First-principles data

| crystal | space group | case | method | remark | result | experiment |
|---|---|---|---|---|---|---|
| orthorhombic Au2Cu | #63 | - | DFT (r2SCAN) | doubtful: two programs disagree under PBEsol | cell parameter along the b axis 12.36 Å; c-axis lattice parameter 4.168 Å; longest Au bond length in the first coordination shell 3.026 Å | - |
| monoclinic NbTe2 | C2/m | -0.5% biaxial strain in the (100) plane | DFT (r2SCAN) | - | cell parameter along the b axis 3.675 Å; c-axis lattice parameter 9.558 Å; density ρ 7.021 g/cm^3; ⟨dNN⟩ 2.749 Å; min. Te–1NN distance 2.675 Å; longest Te bond length in the first coordination shell 2.931 Å | NbTe2 (distorted 1T (1T') monoclinic, C2/m): a = 19.39, b = 3.642, c = 9.375 Å (300 K, X-ray diffraction, on the paper's own axes); unstrained NbTe2 (C2/m): density 7.6 g/cm³ |
| KCNTe | Pbcm | - | DFT-PBEsol | doubtful | cell parameter along the b axis 6.856 Å; Te-site bond distance averaged over the first neighbor shell 2.023 Å | - |
| orthorhombic carbon bisulfide | #64 | +1.5% equibiaxial strain in (010) | HSE06+D3 | doubtful: two programs disagree under rVV10 | cell parameter along the b axis 5.492 Å; c-axis lattice parameter 9.697 Å; strain perpendicular to the (010) plane -0.557 % | CS2 (Cmce): a = 6.344, b = 5.524, c = 8.997 Å (single crystal, 143 K, single-crystal X-ray diffraction, on the paper's own axes) |